Simulation summary

Al1 As1 In3 P2 Sb1 (No. 46) was studied in DFT-LDA (remark: doubtful: the gap is so narrow that the bands may be inverted), where its mean electron mass equals 0.04 m_e. Within rSCAN, CuAu-ordered Ga$_2$AsP (No. 115) is found to have a highest zone-centre vibration of the computed cell of 358.6 cm⁻¹. A (100)-oriented surface of Ge1 Si1 W1 (No. 107) (film 6.6 angstroms in thickness) was studied in revPBE (remark: doubtful: it includes the strain energy of another functional's geometry), where its surface energy equals 2.1 J/m2. Within WC, bcc Fe is found to have a net moment of 2.1 μB/atom. Experiment gives Fe (Im-3m) a saturation moment per atom of 2.22 μB (magnetization). Within GGA-PBEsol, Se2 Sn1 Te2 Zr1 (No. 6) is found to have a density of states within about 0.2 eV of the Fermi level of 0.292 states/eV per atom. A P dopant on a S site (PS) (site 2 of 2) in S2 Se2 Sn1 Ti1 (No. 156) (dopant: P, 25%) was studied in rSCAN, where its density of states within about 0.4 eV of the Fermi level equals 0.273 states/eV per atom. Within r²SCAN, Co3 Ni2 Pt3 (No. 160) (remark: doubtful: it includes the strain energy of another functional's geometry) is found to have an energy of formation of 0.0 eV/atom. Within GGA-PBEsol, a (010)-oriented surface of C4 Mg3 Ni1 (No. 71) (film 8.6 angstroms in thickness) is found to have a surface energy of 1.1 J/m2. Within DFT-LDA, a neutral Hf vacancy (VHf) in Ge1 Hf1 O4 (No. 65) (24-atom supercell, elemental reference states) (remark: doubtful: it includes the strain energy of another functional's geometry) is found to have a defect formation energy of 17.0 eV. Within PET-OMat-S (machine-learned potential), a (100)-oriented surface of As4 Mo1 Nb1 (No. 12) (film 4.2 angstroms in thickness) is found to have a surface energy of 0.4 J/m2. Neutral P on the Ga site (PGa) in 2H-GaP (36-atom supercell at -1.5% (0001) epitaxial strain) was studied in GGA-PBE, where its mean outward shift of the defect site's first shell of neighbours equals 0.037 Å and its largest shift of a host atom equals 0.177 Å. Within GGA-PBE, a freestanding sheet of La1 Lu1 Te6 (remark: doubtful: the cell and its end members may not have kept one structure) is found to have an energy of mixing from LaTe3 and LuTe3 as such sheets of 9.707 meV/atom. An In dopant on a Ti site (InTi) in Mo1 S2 Se2 Ti1 (No. 187) (substituted fraction x = 1/4) was studied in PET-OMat-S (machine-learned potential) (remark: doubtful: it includes the strain energy of another functional's geometry), where its substitution energy equals 3.5 eV. Within GGA-PBEsol, a neutral N vacancy (VN) in a sheet of Hf1 I1 N1 (with -2% equibiaxial in-plane strain applied to a 24-atom cell) (remark: doubtful) is found to have a net spin moment of the cell of 0.100 μB and a largest spin moment on one atom of 0.011 μB. Within GGA-PBEsol, a neutral Hg-on-Cd antisite (next to 3 S and 1 Se) in Cd2HgS2Se (P3m1) (24-atom cell, from the pure elements) is found to have a defect formation energy of 0.7 eV. Within PET-OMat-S (machine-learned potential), neutral Si on the Ge site (SiGe) (site 4 of 6) in Ge3 Si2 Sn1 (No. 156) (48-atom supercell, elemental reference states) is found to have a defect formation energy of 0.1 eV. The (10-10) surface of Sc2Pb (P63/mmc) (13.3 Å film) was studied in DFT-LDA, where its work function equals 3.8 eV. Within GGA-PBE, SrHfZn3CdSb4 (Pm) is found to have a density of states within about 0.4 eV of the Fermi level of 0.349 states/eV per atom. Within GGA-PBE, Na4CrSO8 (Amm2) (remark: doubtful) is found to have a mean electron mass of 4.26 m_e. A (11$\bar{2}$0)-oriented surface of F4 K1 Lu1 (No. 166) (film 7.8 angstroms in thickness) was studied in revPBE, where its ionization energy equals 7.6 eV. Al7 Cu1 Mo2 Ta1 (No. 8) was studied in PW91, where its density of states within about 0.4 eV of the Fermi level equals 0.410 states/eV per atom. Neutral Ge on the Mg site (GeMg) in Ge1 Mg1 N2 (No. 160) (28-atom supercell, elemental reference states) was studied in PBEsol+D3 (remark: doubtful: it includes the strain energy of another functional's geometry), where its defect formation energy equals 2.0 eV. Within GGA-PBEsol, the (110) surface of Cu (Fm-3m) (7.6 Å film) is found to have a density of states within about 0.2 eV of the Fermi level of 0.331 states/eV per atom. Within PBE0@PBE, Mg5 O7 Zn2 (No. 12) is found to have a calculated widest gap near the Fermi level of 5.652 eV and a calculated gap between filled and empty levels of 5.652 eV.